Calculated properties

- cubic ClCsO4 (No. 216), uniaxial strain ε = -0.5% along [110]: r2SCAN volume per atom 20.2 Å^3/atom; vs experimental value: unstrained ClCsO4 (F-43m): volume = 21.01 Å³/atom (diffraction)
- In2Na (No. 139): r2SCAN formation energy from the elements -0.19 eV/atom
- CoMoSi (No. 216): r2SCAN minimum optical phonon frequency ω_min at the Γ point (imaginary modes negative) 263.1 cm-1
- TaCrMoC3 (P3m1), +1% biaxial strain in the (0001) plane: PBEsol magnetization M 0.27 μB per atom
- CP5Ta6 (No. 10): PBEsol avg. 1NN shell distance (Ta site) 2.414 Å
- Cs2FeGaS4 (No. 5), (001) in-plane biaxial strain of +3%: r2SCAN theoretical VBM–CBM gap 1.60 eV
- B1 CsI: PBEsol (remark: without LO-TO splitting) maximum zone-center phonon frequency (no LO-TO splitting) 62 cm-1; vs experimental value: CsI (Pm-3m): highest zone-centre phonon = 63.7 cm⁻¹ (give or take 1.7)
- SnTi6Zn (No. 187), (11-20) in-plane biaxial strain of +0.5%: PBE elastic strain energy 0.512 meV atom⁻¹, mean in-plane stress σ∥ (positive = tensile) 0.980 GPa
- La2S2Te (No. 139): PBEsol harmonic mean of the directional hole effective masses 0.341 mₑ
- Cl3Sc, freestanding sheet: SevenNet-0 (machine-learned potential) average in-plane Young's modulus Y2D 16.14 N/m
- ordered WS0.5Se1.5 (No. 164), P-3m1 configuration, 20% heteroatomic pairs: rev-vdW-DF2 theoretical minimum vertical band gap 0.925 eV
- YCI, sheet, +1.2% biaxial strain in its plane: LDA DOS near EF (about ±0.2 eV) 0.284 states/eV per atom, elastic strain energy 1.354 meV atom⁻¹, average in-plane stress σ2D (+ tensile, − compressive) 1.207 N/m
- Cd2SSe (P3m1): HSE06@PBE theoretical minimum vertical band gap 1.507 eV
- Ti2N2O (Cmc21), +2% uniaxial strain along [100]: PBEsol maximum first-shell bond length around titanium 1.918 Å, mean transverse strain ε_trans -0.887 %
- Cd2Se3Zn (No. 156), (11-20) in-plane biaxial strain of -1.5%: HSE06@PBE theoretical minimum vertical band gap 1.534 eV; vs experimental value: unstrained Cd2Se3Zn (alloy, P63mc): band gap = 1.99 eV (295 K, photoluminescence)
- Sc2PI3 (P4/mmm): r2SCAN (remark: doubtful: it includes the strain energy of another functional's geometry) formation energy from the elements -1.14 eV/atom